DFT results

* F4 Fe1 (space group P21/c, #14): HSE06 hybrid DFT theoretical smallest direct band-gap energy Eg,dir 3.69 eV, D_calc 3.00 g/cm3
* Cu1 Fe2 O3 (space group R3m, #160): r²SCAN+U theoretical smallest direct band-gap energy Eg,dir 0.18 eV
* Ca5Lu4O11 (space group C2/m): HSE06 hybrid DFT theoretical smallest direct band-gap energy Eg,dir 5.31 eV
* Cr1 F1 O1 (space group Pmn21, #31): HSE06 hybrid DFT theoretical smallest direct band-gap energy Eg,dir 3.91 eV
* Cs2 O3 Sn2 (space group Pnma, #62): HSEsol theoretical smallest direct band-gap energy Eg,dir 3.41 eV, theoretical band gap including spin-orbit coupling 3.39 eV, D_calc 4.87 g/cm3, formation energy with respect to competing phases -60 meV/atom [expt.: density 4.84 g/cm³ (orthorhombic)]
* Li2 S2 (space group Pnma, #62): r2SCAN meta-GGA theoretical smallest direct band-gap energy Eg,dir 2.15 eV
* PrCuO2 (space group R-3m): HSE06 hybrid DFT (remark: 4f levels left out) theoretical smallest direct band-gap energy Eg,dir 3.85 eV
* Bi1 Cl6 K2 Tl1 (space group Pc, #7): r²SCAN+rVV10 theoretical smallest direct band-gap energy Eg,dir 4.42 eV
* beta-BeO: r2SCAN meta-GGA theoretical smallest direct band-gap energy Eg,dir 8.09 eV [expt.: BeO (wurtzite, P63mc): band gap 10.6 eV]
* SrCaO2 (space group Pmmn): HSE06 hybrid DFT theoretical smallest direct band-gap energy Eg,dir 4.97 eV
* Fr2 Ge1 H6 (space group Fm-3m, #225): HSE06 hybrid DFT theoretical smallest direct band-gap energy Eg,dir 2.66 eV
* F2 N1 Nb1 (space group P4mm, #99): HSE06 hybrid DFT theoretical smallest direct band-gap energy Eg,dir 2.62 eV, D_calc 3.53 g/cm3, formation energy with respect to competing phases 252 meV/atom
* Cs2 Fe1 O5 V1 (space group Ima2, #46): r²SCAN+U theoretical smallest direct band-gap energy Eg,dir 3.39 eV
* Br3 Cu1 Rb1 (space group Pbcn, #60): r²SCAN+rVV10 theoretical smallest direct band-gap energy Eg,dir 0.69 eV
* FePtO3(OH) (space group P21): r²SCAN+U theoretical smallest direct band-gap energy Eg,dir 1.28 eV
* La3SbSe3 (space group Cc): HSE06 hybrid DFT theoretical smallest direct band-gap energy Eg,dir 1.31 eV
* K1 Mn1 O2 (space group C2/m, #12): r²SCAN+rVV10 theoretical smallest direct band-gap energy Eg,dir 2.38 eV
* Ag1 La1 Li2 P2 (space group P3m1, #156): HSE06 hybrid DFT theoretical smallest direct band-gap energy Eg,dir 1.73 eV
* C1 Li6 S1 (space group P4/mmm, #123): HSE06 hybrid DFT theoretical smallest direct band-gap energy Eg,dir 2.26 eV
* LiNdS2 (space group Cm): HSE06 hybrid DFT (remark: 4f levels left out) theoretical smallest direct band-gap energy Eg,dir 1.01 eV
* Mo1 N2 Zn1 (space group R3m, #160): HSE06 hybrid DFT theoretical smallest direct band-gap energy Eg,dir 1.29 eV
* Cu2MgSiTe4 (space group P-42m): HSEsol theoretical smallest direct band-gap energy Eg,dir 0.80 eV, D_calc 5.26 g/cm3, formation energy with respect to competing phases 37 meV/atom
* Ba2 F5 I1 Mn1 (space group Immm, #71): r2SCAN meta-GGA theoretical smallest direct band-gap energy Eg,dir 4.18 eV
* Li1 O4 Re1 (space group P3121, #152): HSE06 hybrid DFT theoretical smallest direct band-gap energy Eg,dir 6.00 eV